Formula, Space group, Case, lab value, Theory, Remark, Theoretical band gap [eV]
Fe3Pt3Sb2As, P-6, lattice parameters set to Fe3Ni3Sb2As values, -, r²SCAN+rVV10, -, 0.00
Au4H4SeS3, Cm, "biaxial ε_∥ = -0.8%, (100) plane", -, ωB97X, -, 6.46
VFeF6, R-3, "(0001) in-plane biaxial strain of +2%, no out-of-plane cell relaxation", -, HSE, doubtful: the cell's symmetry or starting geometry may have kept it from a lower structure, 2.23
ordered KNa0.5Rb0.5AgBi, Pm, -, -, HSE, -, 1.06
Ba2Sb2Se5, P21/c, -, -, HSE, -, 1.78
YAgS2, P-421m, -, -, GW (G0W0@r²SCAN), -, 2.30
YCo4Ga, F-43m, -1% axial strain in the [001] direction, -, HSE, -, 0.00
In2Al2PSb3, P3m1, -, -, r²SCANh, -, 0.43
Ba2LaTaO6, I4/m, -, -, evGW0@r²SCAN, -, 5.41
TiAl2, Cmmm, -, -, HSE03, -, 0.00
ordered RbAgSe0.5Te0.5, P-6m2, lattice parameters set to K2Ag2SeTe values, -, N12, doubtful: the gap is so narrow that the bands may be crossed or inverted, 0.07
β-Ga2O3, C2/m, -1% uniaxial strain along [010], unstrained Ga2O3 (C2/m): band gap 4.9 eV (bulk), GW (G0W0@r²SCAN), -, 4.59
ZnAl2Te4, Fd-3m, -, -, mTASK, -, 1.68
ZrSe3, P21/m, +1% uniaxial strain along [010], "unstrained ZrSe3 (ZrSe3 type, P21/m): optical gap 1.2 eV (optical absorption)", HSE06+D3(BJ), -, 0.75
Ca3PbF8, Pm-3m, -, -, B3PW91, -, 6.87
RbNbS2, P-6m2, -, -, LDA, -, 0.77
ordered Ga0.75Al0.25As0.5Sb0.5, P3m1, -, -, MN12-SX, -, 0.18
ordered Mg0.75Hg0.25S0.75Se0.25, Cm, -, -, AM05, -, 1.56
InGa3PSb3, P3m1, "-3% uniaxial strain along [1-100], other dimensions held", -, PBEsol+D3(BJ), -, 0.00
defect chalcopyrite manganese gallium selenide, -, "biaxial ε_∥ = -2.4%, (001) plane", "unstrained MnGa2Se4 (defective chalcopyrite, I-4): band gap 2.67 eV (single crystal, 0 K, temperature-dependent optical absorption)", B3LYP, -, 2.51
MgZrZn2, Fm-3m, -, -, r²SCAN, -, 0.00
Ti2MnFePt4, Cmmm, -, -, PBEsol+SOC, -, 0.00
Ca3NSb, P63/mmc, -, -, HSE, -, 1.28
Na3YO3, Pm-3m, -, -, HSE, -, 3.19